We ran DFT-HSE06 on Co4As4Te3Se (R3, No. 146) and found that its ΔEf is -0.29 eV per atom.

When Ta2MoS4Se2 (P-6m2, No. 187) is calculated with r2SCAN+rVV10, the volumetric mass density is 6.691 g/cm^3, the mean nearest-neighbor separation is 2.490 Å, the lattice constant a is 3.321 Å, the unit-cell edge length c is 19.33 Å and the average Ta-site bond length (6 nearest neighbors) is 2.469 Å.

We ran SevenNet-l3i5 (machine-learned potential) on PdPt3Ga8 (Pm-3m, No. 221) and found that its lowest optical-branch frequency at the BZ center (negative for an imaginary mode) is 39.59 cm⁻¹.

When Mg3Hg2S4Se (I-4m2, No. 119) is calculated with DFT-HSE06, the ΔEf is -1.02 eV per atom.

When Zr4V4SiGe3 (Pm, No. 6) is calculated with DFT-r2SCAN, the volumetric mass density is 6.740 g/cm^3, the mean nearest-neighbor separation is 2.608 Å, the lattice constant a is 6.830 Å, the lattice parameter b is 3.586 Å, the unit-cell edge length c is 8.195 Å and the conventional unit cell angle β is 90.17 °.

We ran DFT (LDA) on InAs (P6_3/mmc, No. 194) and found that its atomic volume is 22.2 Å^3/atom. Experimentally, InAs (F-43m) has a volume of 27.79 Å³/atom (diffraction).

When BaSrZr2O6 (Imm2, No. 44) (uniaxial [100] strain of +2%, laterally clamped) is calculated with DFT-r2SCAN, the strain energy Es is 4.597 meV/atom and the uniaxial stress σ (positive in tension) is 5.389 GPa.

When Lu2O3 (Cmcm, No. 63) (under biaxial strain of -3% in the (010) plane) is calculated with PET-MAD-S 1.6+D3(BJ) (machine-learned potential), the atomic volume is 11.9 Å^3/atom. When unstrained Lu2O3 (I213) is measured, the volume is 13.94 Å³/atom (diffraction).

We ran PBEsol+DMFT on Mn3O (P6_322, No. 182) (remark: not the ground state) and found that its largest persistent d-electron local moment in the paramagnet is 2.214 Bohr magnetons and its highest instantaneous on-site magnetic moment of the d electrons is 2.865 Bohr magnetons.

We ran DFT-PBEsol on Co6Ag (C2/m, No. 12) (lattice parameters set to Co6Cu values) and found that its N(E) within ~0.2 eV of EF is 0.994 states/eV per atom, its spin polarisation near the Fermi level is -69.08 % and its largest atomic spin magnetic moment is 1.634 Bohr magnetons.

We ran DFT-HSE06 on CaNaAuGeS4 (C2, No. 5) and found that its me* is 0.39 m_0.

When Co6NiTa2V2 (P3m1, No. 156) (under biaxial strain of -4.5% in the (0001) plane) is calculated with DFT-r2SCAN, the N(E) within ~0.4 eV of EF is 0.748 states/eV per atom, the strain energy Es is 80.08 meV/atom and the half-trace of the in-plane stress tensor (compression negative) is -23.98 GPa.